MACE-MPA-0 (machine-learned potential) gives VGa2 (P6222) an elastic constant C44 of 24.03 GPa, a polycrystalline Poisson's ratio ν (Hill average) of 0.343, a longitudinal sound speed in the polycrystalline material of 5.083 km/s, a polycrystalline transverse sound velocity of 2.487 km/s and a θD from the mean sound velocity of 336.9 K.
DFT-LDA predicts that Mn (manganese metal) (Fm-3m, cubic) has an elastic constant C44 of 197.3 GPa, a polycrystalline Poisson's ratio ν (Hill average) of 0.306, a longitudinal sound speed in the polycrystalline material of 7.646 km/s, a polycrystalline transverse sound velocity of 4.039 km/s and a θD from the mean sound velocity of 621.9 K. Experimentally, Mn (A12, I-43m) has a longitudinal speed of sound of 5560 m/s, or 5.56 km/s. Experimentally, Mn (complex cubic, I-43m) has a transverse speed of sound of 3332 m/s (polycrystal). Experimentally, Mn (phase not stated) has a Debye temperature of 410 K (calorimetric, low temperature). Experimentally, Mn (α, complex cubic, I-43m) has a Poisson's ratio of 0.24.
PET-OMAD-S (machine-learned potential) predicts that Pb2S2SeZn (P3m1, trigonal) has an elastic constant C44 of 29.84 GPa.
DFT (PBE) gives ordered HgSe0.5Te0.5 (P-4m2, tetragonal) (remark: doubtful) an elastic constant C44 of 15.35 GPa, a polycrystalline Poisson's ratio ν (Hill average) of 0.365, a longitudinal sound speed in the polycrystalline material of 2.665 km/s, a polycrystalline transverse sound velocity of 1.228 km/s and a θD from the mean sound velocity of 127.0 K.
DFT-LDA gives B1 indium(III) phosphide an elastic constant C44 of 29.28 GPa.
PET-OMAD-S (machine-learned potential) predicts that Rb3Y2P3 (R-3m) has an elastic constant C44 of 1.72 GPa.
MACE-MPA-0 (machine-learned potential) predicts that CdMg3Se6Zn2 (P3m1, trigonal) has an elastic constant C44 of 15.43 GPa, a polycrystalline Poisson's ratio ν (Hill average) of 0.329, a longitudinal sound speed in the polycrystalline material of 4.186 km/s, a polycrystalline transverse sound velocity of 2.112 km/s and a θD from the mean sound velocity of 236.4 K.
PET-OMat-S (machine-learned potential) gives SnPbSi14 (P-42m) an elastic constant C44 of 58.18 GPa.
PET-OMAD-S (machine-learned potential) gives GePdW (P-62m, hexagonal) an elastic constant C44 of 97.25 GPa, a polycrystalline Poisson's ratio ν (Hill average) of 0.345, a longitudinal sound speed in the polycrystalline material of 4.960 km/s, a polycrystalline transverse sound velocity of 2.411 km/s and a θD from the mean sound velocity of 328.1 K.
PET-OMAD-S (machine-learned potential) predicts that PbCdS2 (R-3m) has an elastic constant C44 of 30.75 GPa, a polycrystalline Poisson's ratio ν (Hill average) of 0.332, a longitudinal sound speed in the polycrystalline material of 3.803 km/s, a polycrystalline transverse sound velocity of 1.909 km/s and a θD from the mean sound velocity of 225.7 K.
DFT (PBEsol) gives GeMoSi (I4mm, tetragonal) an elastic constant C44 of 175.1 GPa.
DFT-LDA predicts that CuAu-type copper indium selenide (pressure: 2 GPa) (remark: doubtful: the k-mesh, or the interpolation on it, may be too coarse) has an elastic constant C44 of 30.80 GPa, a polycrystalline Poisson's ratio ν (Hill average) of 0.372, a longitudinal sound speed in the polycrystalline material of 4.205 km/s, a polycrystalline transverse sound velocity of 1.897 km/s and a θD from the mean sound velocity of 224.0 K. When CuInSe2 (I-42d) at ambient pressure is measured, the Poisson's ratio is 0.35 (polycrystal, 295 K, from pulse-echo speeds of sound) and the Debye temperature is 222 K. When CuInSe2 (diamond-like, I-42d) at ambient pressure is measured, the longitudinal speed of sound is 3.77 km/s (literature experiment) and the transverse speed of sound is 2.1 km/s (literature experiment).
MACE-MPA-0 (machine-learned potential) predicts that CoHf2V (P4/mmm, tetragonal) has an elastic constant C44 of 52.51 GPa, a polycrystalline Poisson's ratio ν (Hill average) of 0.298, a longitudinal sound speed in the polycrystalline material of 4.120 km/s, a polycrystalline transverse sound velocity of 2.212 km/s and a θD from the mean sound velocity of 287.2 K.
DFT-LDA predicts that ClNPt2 (P-4m2, tetragonal) has an elastic constant C44 of 2.24 GPa, a polycrystalline Poisson's ratio ν (Hill average) of 0.451, a longitudinal sound speed in the polycrystalline material of 3.870 km/s, a polycrystalline transverse sound velocity of 1.160 km/s and a θD from the mean sound velocity of 160.8 K.
PET-OMAD-S (machine-learned potential) predicts that In6PAs5 (P3m1) has an elastic constant C44 of 22.78 GPa, a polycrystalline Poisson's ratio ν (Hill average) of 0.294, an empirical Vickers hardness estimate of 3.982 GPa, a longitudinal sound speed in the polycrystalline material of 4.069 km/s, a polycrystalline transverse sound velocity of 2.199 km/s and a θD from the mean sound velocity of 241.3 K.
MACE-MPA-0 (machine-learned potential) predicts that Al2GaLuO6 (R3, rhombohedral) has an elastic constant C44 of 88.48 GPa, a polycrystalline Poisson's ratio ν (Hill average) of 0.298, a longitudinal sound speed in the polycrystalline material of 6.937 km/s, a polycrystalline transverse sound velocity of 3.723 km/s and a θD from the mean sound velocity of 571.8 K.
DFT (PBE) gives CsCl-type LiPd (Pm-3m, cubic) an elastic constant C44 of 42.09 GPa, a polycrystalline Poisson's ratio ν (Hill average) of 0.323, a longitudinal sound speed in the polycrystalline material of 4.035 km/s, a polycrystalline transverse sound velocity of 2.065 km/s and a θD from the mean sound velocity of 290.2 K.
PET-OMAD-S (machine-learned potential) predicts that TiSiC2 (P3m1) has an elastic constant C44 of 45.76 GPa, a polycrystalline Poisson's ratio ν (Hill average) of 0.312, a longitudinal sound speed in the polycrystalline material of 8.912 km/s, a polycrystalline transverse sound velocity of 4.655 km/s and a θD from the mean sound velocity of 685.0 K.
MACE-MPA-0 (machine-learned potential) gives AlO3V (R32, rhombohedral) an elastic constant C44 of 80.40 GPa.
DFT (PBEsol) gives Heusler AlNi2Ti an elastic constant C44 of 105.0 GPa, a polycrystalline Poisson's ratio ν (Hill average) of 0.324, a longitudinal sound speed in the polycrystalline material of 6.529 km/s, a polycrystalline transverse sound velocity of 3.332 km/s and a θD from the mean sound velocity of 480.5 K. Measurements on it find a Debye temperature of 411 K (calorimetric, low-temperature specific heat).
MACE-MPA-0+D3(BJ) (machine-learned potential) gives ordered In0.625Ga0.375S (P3m1, trigonal) an elastic constant C44 of 9.72 GPa and a polycrystalline Poisson's ratio ν (Hill average) of 0.222.
PET-OMat-S (machine-learned potential) predicts that HfV2WN2 (P4mm) has an elastic constant C44 of 101.5 GPa, a polycrystalline Poisson's ratio ν (Hill average) of 0.293, a longitudinal sound speed in the polycrystalline material of 5.973 km/s, a polycrystalline transverse sound velocity of 3.231 km/s and a θD from the mean sound velocity of 470.4 K.
MACE-MPA-0 (machine-learned potential) gives In2NP (P3m1) an elastic constant C44 of 21.49 GPa, a polycrystalline Poisson's ratio ν (Hill average) of 0.344, an empirical Vickers hardness estimate of 4.351 GPa, a longitudinal sound speed in the polycrystalline material of 4.675 km/s, a polycrystalline transverse sound velocity of 2.282 km/s and a θD from the mean sound velocity of 278.4 K.
SevenNet-l3i5 (machine-learned potential) gives ordered Sn0.7Si0.3 (R3m, rhombohedral) an elastic constant C44 of 13.42 GPa, a polycrystalline Poisson's ratio ν (Hill average) of 0.327, an empirical Vickers hardness estimate of 2.472 GPa, a longitudinal sound speed in the polycrystalline material of 3.616 km/s, a polycrystalline transverse sound velocity of 1.833 km/s and a θD from the mean sound velocity of 194.3 K.
PET-OMat-S (machine-learned potential) predicts that CuGeSeTe (P4/mmm, tetragonal) has an elastic constant C44 of 20.02 GPa, a polycrystalline Poisson's ratio ν (Hill average) of 0.315, a longitudinal sound speed in the polycrystalline material of 3.913 km/s, a polycrystalline transverse sound velocity of 2.034 km/s and a θD from the mean sound velocity of 243.5 K.
PET-OMAD-S (machine-learned potential) gives Ga3As2Bi (I-4m2) (on the lattice of Ga3P2Bi) an elastic constant C44 of 36.39 GPa, a polycrystalline Poisson's ratio ν (Hill average) of 0.341, a longitudinal sound speed in the polycrystalline material of 4.170 km/s, a polycrystalline transverse sound velocity of 2.046 km/s and a θD from the mean sound velocity of 239.1 K.
PET-MAD-S 1.6+D3(BJ) (machine-learned potential) gives ordered AlSe0.875S0.125 (P3m1, trigonal) an elastic constant C44 of 11.71 GPa.
DFT (PBEsol) gives CsCl-type AuMg an elastic constant C44 of 58.93 GPa, a polycrystalline Poisson's ratio ν (Hill average) of 0.341, a longitudinal sound speed in the polycrystalline material of 3.610 km/s, a polycrystalline transverse sound velocity of 1.775 km/s and a θD from the mean sound velocity of 229.7 K.
DFT (r2SCAN) predicts that Cl3KPb (Pm-3m, cubic) has an elastic constant C44 of 3.56 GPa, a polycrystalline Poisson's ratio ν (Hill average) of 0.338, a longitudinal sound speed in the polycrystalline material of 3.351 km/s, a polycrystalline transverse sound velocity of 1.658 km/s and a θD from the mean sound velocity of 167.8 K.
PET-OMat-S (machine-learned potential) predicts that GaBP2 (P3m1) has an elastic constant C44 of 69.25 GPa, a polycrystalline Poisson's ratio ν (Hill average) of 0.206, an empirical Vickers hardness estimate of 11.22 GPa, a longitudinal sound speed in the polycrystalline material of 7.376 km/s, a polycrystalline transverse sound velocity of 4.486 km/s and a θD from the mean sound velocity of 585.3 K.
PET-OMat-S (machine-learned potential) gives Co2MoSb4V (P-6m2, hexagonal) an elastic constant C44 of 95.86 GPa.
MACE-MPA-0 (machine-learned potential) predicts that CsP2V2 (I4/mmm, tetragonal) has an elastic constant C44 of 39.56 GPa, a polycrystalline Poisson's ratio ν (Hill average) of 0.261, a longitudinal sound speed in the polycrystalline material of 4.292 km/s, a polycrystalline transverse sound velocity of 2.441 km/s and a θD from the mean sound velocity of 286.5 K.